Calculated properties

According to r²SCAN, K<sub>2</sub>PdSe<sub>2</sub> [Cmc2<sub>1</sub>] (in the K<sub>2</sub>PdS<sub>2</sub> lattice) has an optical transition energy (median) of 4.554 eV.

According to GGA-PBEsol, Cu<sub>2</sub>PbTe<sub>3</sub> [Imm2] (under 2 GPa) has a bulk modulus B<sub>0</sub> of 60 GPa.

In experiments on C2H7N3O2 (P-1), the volume is 7.98 Å³/atom (293 K, diffraction). At the PET-OMAD-S+D3(BJ) (machine-learned potential) level, C<sub>2</sub>H<sub>7</sub>N<sub>3</sub>O<sub>2</sub> [P-1] shows an atomic volume of 7.6 A^3/atom.

At the HSE level, Mg3Pt3Zn2 [Immm] (+1.5% biaxial strain in the (001) plane) shows a theoretical electronic band gap of 0.00 eV.

According to GGA-PBEsol, Ba<sub>5</sub>Hf<sub>4</sub>Se<sub>13</sub> [I4/mmm] has a formation energy from the elements of -1.65 eV atom⁻¹.

At the HSE level, BaY<sub>2</sub>Se<sub>3</sub> [P-3m1] (ordered C2/m structure) shows a density of states within about 0.4 eV of the Fermi energy of 0.372 states/eV per atom.

At the SCAN level, Fe<sub>3</sub>CoNi<sub>4</sub> [P4/mmm] (remark: doubtful: it includes the strain energy of another functional's geometry) shows a formation energy from the elements of -0.12 eV atom⁻¹.

At the r²SCAN level, MnPtCoGe [F-43m] (remark: doubtful: the cell is unstable against strain in DFT) shows a bulk modulus B<sub>0</sub> of 177 GPa.

According to GGA-PBEsol, BiTeS [C2/m] has an atomic volume of 29.7 A^3/atom.

According to PET-OMat-S (machine-learned potential), Mn6CN2 [P-31m] (remark: without LO-TO splitting) has a highest optical phonon frequency at Γ of 599 cm⁻¹.

According to HSE06+D3, Mg<sub>2</sub>CdBr<sub>6</sub> [C2/m] has a theoretical lowest direct bandgap of 4.710 eV.

According to MACE-MPA-0 (machine-learned potential), A15 V<sub>3</sub>Pd [Pm-3n] (under +2.4% shear between [110] and [001]) has an energy relative to the unstrained structure of 1.427 meV atom⁻¹ and a shear component of the stress tensor of 1.382 GPa.

According to DFT-LDA, Co<sub>2</sub>PtCu [Pmmm] (remark: without LO-TO splitting) has a highest optical phonon frequency at Γ of 268 cm⁻¹.

According to GGA-PBEsol, NpBi<sub>2</sub> [Cmce] has a magnetic moment of 1.28 Bohr magnetons per atom.

According to r²SCAN, LuGeNO2 [Imma] has a formation energy from the elements of -1.97 eV atom⁻¹.

At the GGA-PBEsol level, UCuGa [P6<sub>3</sub>/mmc] shows a unit-cell edge length a of 4.577 angstrom, a unit-cell parameter c of 5.526 angstrom, a crystallographic density D<sub>x</sub> of 12.30 g/cc and an average nearest-neighbour interatomic distance of 2.683 angstrom.

At the HSE12 level, scheelite-type SmAsO<sub>4</sub> (-0.8% isotropic strain within the (001) plane) shows a largest on-site spin moment of 4.956 Bohr magnetons, an energy relative to the unstrained structure of 1.358 meV atom⁻¹ and an average in-plane stress (tensile positive) of -2.318 GPa.

At the r²SCAN level, Ca<sub>3</sub>AlNSb<sub>2</sub> [Immm] shows a density of states within about 0.2 eV of the Fermi energy of 0.104 states/eV per atom.

At the MS1 level, NiAgCu5 [R3m] (+2% biaxial strain in the (0001) plane) shows a theoretical electronic band gap of 0.00 eV.

At the r²SCAN level, VGa [Cmcm] shows a density of states within about 0.2 eV of the Fermi energy of 0.499 states/eV per atom and a mean Fermi speed of 3.326 10⁵ m/s.

According to PET-OMat-S+D3(BJ) (machine-learned potential), CTe2 [Pbcn] (at 0.5 GPa) (remark: without LO-TO splitting) has a highest optical phonon frequency at Γ of 1050 cm⁻¹.

At the MS2 level, BaSrPb<sub>2</sub>Te<sub>4</sub> [P2/m] shows a theoretical lowest direct bandgap of 1.702 eV.

At the MN12-SX level, GeSi<sub>5</sub>C<sub>6</sub> [P-4m2] shows a theoretical electronic band gap of 2.37 eV.

According to rVV10, CSe2 [P42/mnm] has a theoretical electronic band gap of 1.92 eV.